crystal, symmetry, functional, computed E_gap [eV], measured
cubic RbRu(CN)₃, Fm3̄m, r2SCAN+rVV10, 3.13, -
tetragonal lithium scandate (LiScO₂), I4₁/amd, HSE06, 5.75, -
hexagonal Li₂CuP, P6₃/mmc, r2SCAN+rVV10, 0.00, -
cubic ScRh₂Sb, Fm3̄m, PBE, 0.00, -
BaB₃C₃ clathrate, -, PBE, 0.00, -
orthorhombic LaNi₄Pd, Cmmm, PBE, 0.00, -
hexagonal Ba₃(BO₃)As, P6₃/mmc, r2SCAN+rVV10, 1.75, -
tetragonal KAcSn₂O₆, P4/mmm, HSE06, 3.03, -
rhombohedral CaLa₃Mn₃I, R3̄m, PBE, 0.00, -
CoCr2Se4, C2/m, r2SCAN+rVV10, 0.37, -
monoclinic BaAgOS, C2/m, HSE06, 2.56, -
orthorhombic NiMnO₃, Cmcm, r2SCAN+rVV10, 0.87, "NiMnO3 (rhombohedral, R-3): band gap = 2.2 eV (nanostructure, UV-visible absorption)"
gamma-indium monoselenide, R3m, DD-RSH-CAM with spin-orbit coupling, 1.44, "band gap = 1.25 eV (γ, single crystal, 298 K, PL peak energy, exfoliated multilayer flake about 20 nm thick, photoluminescence)"
orthorhombic Sn₃Br₂Cl₄, Pnma, HSE06, 3.40, -
LiAlGeO4, Imma, HSE06, 5.94, -
hexagonal EuPt₄B, P6/mmm, r2SCAN, 0.00, -